FePd (space group I4_1/amd, No. 141) by DFT-r2SCAN => magnetic moment per atom 1.76 μB per atom; vs experiment: Fe0.5Pd0.5 (alloy, Fm-3m): saturation moment per atom = 1.586 μB
MgSm3Y2 (space group P4/mmm, No. 123) by SevenNet-l3i5 (machine-learned potential) => average volume per atom 31.5 Å³/atom
HfInSe (space group P4/nmm, No. 129) by MACE-MPA-0 (machine-learned potential) => formation energy from the elements -0.57 eV/atom
Ta2V2C3 (space group R3m, No. 160) by PET-MAD-S 1.6 (machine-learned potential) => average volume per atom 11.1 Å³/atom
AgIn2AsS2 (space group I-4m2, No. 119), at 1 GPa by PBE0 => theoretical min. direct gap 1.484 eV
Rh2CuNi3 (space group Cmmm, No. 65) by PET-OMat-S (machine-learned potential) => formation energy from the elements 0.11 eV/atom
CaLaNO (space group R3m), on the lattice of SrLaNO by DFT-PBEsol => theoretical Eg 1.87 eV
HgAlInSe4 (space group I-4, No. 82) by DFT-r2SCAN => hole effective mass (harmonic mean over directions) 0.304 m0
In2MnSnS4 (space group I-42m, No. 121) by r2SCANh => average volume per atom 25.0 Å³/atom
HgBiSbF8 (space group Cm, No. 8) by DFT-r2SCAN => mean interatomic distance between antimony and its 8 nearest neighbouring atoms 2.435 Å
ScHfCu4 (space group P4/mmm) by SOGGA => average volume per atom 14.5 Å³/atom
In2GaPSb2 (space group P-4m2, No. 115) by AM05 => formation energy from the elements -0.12 eV/atom
K2AgRhH6 (space group P-3m1) by PET-OMAD-S (machine-learned potential) => average volume per atom 14.6 Å³/atom
ordered In0.25Al0.75P0.75As0.25 (space group Pm, No. 6), on the lattice of GaAl3P3As by GW (G0W0 from HSE06) => theoretical min. direct gap 2.642 eV
Li2Pd3Zn (space group P4/mmm) by DFT-HSE06 => density of electronic states g(E) within roughly 0.2 eV on either side of the Fermi level 0.171 states/eV per atom, shear modulus (VRH average) 47.29 GPa, Hill Young's modulus EH 120.9 GPa, elastic constant C11 138.4 GPa, elastic constant C12 70.58 GPa, elastic constant C13 65.57 GPa
YTlSnI6 (space group P312, No. 149) by PET-OMat-S (machine-learned potential) => formation energy from the elements -1.10 eV/atom